First-principles data

formula; symmetry; system; functional; remark; result; expt.
SrCaO2; R-3m; +1% biaxial strain in the (0001) plane; HSE06; -; "length of lattice vector a 3.561 Å; c lattice constant 17.22 Å; ρ 4.208 g/cm3; mean nearest-neighbor separation 2.485 Å; minimum distance from Sr to its nearest neighbors 2.552 Å; longest Sr–X distance (X = first-shell neighbor) 2.552 Å"; -
double perovskite LiLa₂RuO₆; -; -; PBEsol; -; maximum local spin moment 1.863 μ_B; ordered moment = 2.2 μB (powder, for Ru, neutron diffraction)
CrF₆; R3̄; -0.75% equibiaxial strain in (112̄0); r2SCAN+rVV10; -; "ρ 3.407 g/cm3; mean nearest-neighbor separation 1.738 Å; minimum distance from Cr to its nearest neighbors 1.738 Å; longest Cr–X distance (X = first-shell neighbor) 1.739 Å; strain perpendicular to the (112̄0) plane 0.385 %"; -
Ti₃VRu₂Si₄; Amm2; +3% axial strain in the [010] direction; PBEsol; -; "electronic density of states near the Fermi level (within about 0.2 eV) 0.838 states/eV per atom; maximum local spin moment 0.000 μ_B; strain energy per atom 10.33 meV per atom; axial stress under uniaxial loading (tensile positive) 7.425 GPa"; -
Ti₄GaC₃; P6₃/mmc; -; PBEsol; -; electronic density of states near the Fermi level (within about 0.4 eV) 0.263 states/eV per atom; -
Na₂TlNbO₄; I4̄2m; +2% equibiaxial strain in (110); mTASK; -; reciprocal of the direction-averaged inverse hole effective mass 2.330 m_e; -
Ga₂SbAs; Imm2; -; MACE-MPA-0 (machine-learned potential); doubtful: a label or description may not fit the structure that was computed; energy relative to the Cmmm ordering 19.04 meV per atom; -
GaAlNBi; Pmn21; -; LDA; -; electronic density of states near the Fermi level (within about 0.2 eV) 0.303 states/eV per atom; -
Cd₃HgTe₄; Amm2; -; HSE06; -; "length of lattice vector a 4.643 Å; lattice constant b 9.278 Å; c lattice constant 13.12 Å; ρ 6.158 g/cm3; mean nearest-neighbor separation 2.841 Å"; -
Zr₇Mn₂; C2/m; -; PBEsol; -; electronic density of states near the Fermi level (within about 0.2 eV) 0.945 states/eV per atom; -
SnCdSSe; P2/m; -2.4% equibiaxial strain in (001); PET-OMAD-S (machine-learned potential); -; volume 22.5 Å³/atom; -
La₅Ag₄Si; P4/mmm; -; PET-OMAD-S (machine-learned potential); -; volume 26.0 Å³/atom; -
Sn₃Ge₂Pb₇; P3m1; -; LDA; -; electronic density of states near the Fermi level (within about 0.4 eV) 0.261 states/eV per atom; -
LiCrS₂; C2/m; under 6 GPa pressure; PBEsol; -; "length of lattice vector a 5.687 Å; lattice constant b 3.381 Å; c lattice constant 5.798 Å; ρ 3.666 g/cm3; mean nearest-neighbor separation 2.375 Å; minimum distance from Li to its nearest neighbors 2.458 Å"; LiCrS2 (ordered NiAs type, P-3m1) at ambient pressure: density = 3.26 g/cm³ (X-ray density, X-ray diffraction)
CrRuFeGa; F4̄3m; at the lattice parameters of CrRuFeAl; r²SCAN; -; "optical reflectance for 589 nm light 60.55 %; refractive index at 589 nm 4.031; refractive index at 193 nm 1.226; 193 nm extinction coefficient 2.194"; -
Rh6Cu3AlIn2; C2/m; -; PBEsol; -; Debye temperature from elastic constants 351.4 K; -